According to RPBE, Reuss's bound, as under hydrostatic pressure, orthorhombic barium manganese tetrafluoride (BaMnF₄) in Cmc2₁, No. 36 has a K0 of 44 GPa. At the revTPSS level, NaCl-type sodium iodide shows a K0 of 15 GPa. Experiment gives it a bulk modulus of 17.9 GPa (4.2 K). According to r2SCAN+D4, goslarite (ZnSO₄·7H₂O) has a K0 of 29 GPa. According to r2SCAN+rVV10, brucite MDH in P-3m1, No. 164 has a K0 of 61 GPa. In the lab, Mg(OH)2 (P-3m1) shows a bulk modulus of 40 GPa (brucite, 298 K).